[r2SCAN meta-GGA] Al4SnGeSi2O14 [Cm] (remark: doubtful: the cell and its end members may not have kept one structure): energy relative to the composition-weighted average of Al2GeSiO7 and Al2SnSiO7 in their Cm forms = 9.082 meV/atom
[B3LYP] rhombohedral Al2YLaO6 [R32, No. 155]: theoretical max. energy gap near E_F = 6.653 eV, theoretical energy gap between occupied and unoccupied states = 6.653 eV
[DFT-LDA] monoclinic Mo2Te3S [Cm, No. 8], freestanding sheet, 1L nanosheet (remark: doubtful): VBM depth below vacuum = 4.90 eV
[DFT-LDA] monoclinic VHfS4 [P2/m, No. 10]: magnetic moment per atom = 0.15 μ_B/atom
[GGA-PBEsol] cubic copper disulfide [Pa-3, No. 205]: V/N = 15.4 Å^3/atom; vs experiment: volume 16.17 Å³/atom (diffraction)
[r2SCAN meta-GGA] rhombohedral PtCoSi4(11-20) slab [R-3m, No. 166], thickness t = 5.9 Å (remark: doubtful: it includes the strain energy of another functional's geometry): surface energy γ = 1.55 J/m2
[PET-OMat-S (machine-learned potential)] Sc4InN5 [I4/mmm]: lowest q = 0 optical phonon frequency ν_opt (minus sign if imaginary) = 108.3 cm-1
[RPBE] Cd3CoSe4 [Amm2]: magnetic moment per atom = 0.38 μ_B/atom
[r²SCAN+rVV10] 10H-lead(II) iodide, freestanding sheet, 3-layer slab: VBM depth below vacuum = 6.54 eV
[SevenNet-l3i5+D3(BJ) (machine-learned potential)] beta-gallium selenide [P6_3/mmc, No. 194], I on the Se site (ISe), +2.4% biaxial strain in the (0001) plane, 1/16 doping: substitution energy = 0.19 eV
[GGA-PBE] TaNbO5 [C2/m]: a = 7.728 Å, cell parameter along the b axis = 7.767 Å, lattice parameter c = 6.875 Å
[GGA-PBEsol] Hf2RuNi [P4/mmm], (110) surface, 4.5 Å film: work function Φ = 3.97 eV
[DFT-LDA] monoclinic zirconium tetrachloride [P2/c, No. 13]: V/N = 24.4 Å^3/atom; vs experiment: volume 27.82 Å³/atom (diffraction)
[GGA-PBE] tetragonal Pd2LaAsP [I4mm, No. 107]: D(E) averaged from about 0.4 eV below to about 0.4 eV above E_F = 0.323 states/eV per atom
[GGA-PBEsol] C14 Mg2Ca: a = 6.207 Å, lattice parameter c = 9.932 Å; vs experiment: a = 6.22, c = 10.1 Å (MgZn2 type (C14))
[MACE-MPA-0+D3(BJ) (machine-learned potential)] cubic Al4AsP3 [P-43m, No. 215]: K_0 = 100 GPa
[PET-OMat-S (machine-learned potential)] orthorhombic IrNiSi2 [Pmn2_1, No. 31]: formation enthalpy = -0.60 eV per atom
[DFT-LDA] orthorhombic ZrHfSi4(100) slab [Pmma, No. 51], thickness t = 7.3 Å: D(E) averaged from about 0.2 eV below to about 0.2 eV above E_F = 0.415 states/eV per atom
[GGA-PBEsol] hexagonal FeNi(11-20) slab [P-6m2, No. 187], thickness t = 6.2 Å: work function Φ = 4.35 eV
[GGA-PBE] YCrO3 [Pnma] (remark: not the ground state): maximum local spin moment = 2.759 μB; vs experiment: ordered moment 3 μB (orthorhombic perovskite, for Cr, neutron diffraction)
[GGA-PBEsol] orthorhombic MoNbSi4 [Cmmm, No. 65] (remark: doubtful: it includes the strain energy of another functional's geometry): formation enthalpy = -0.57 eV per atom
[GGA-PBE] HfTiN2 [P4/mmm]: a = 3.127 Å, lattice parameter c = 4.414 Å
[GGA-PBE] tetragonal NbMoO4 [P-42_1m, No. 113]: D(E) averaged from about 0.4 eV below to about 0.4 eV above E_F = 0.417 states/eV per atom
[DFT-LDA] monoclinic hafnium tetrabromide [P2/c, No. 13] (remark: doubtful): m_e* = 2.46 m₀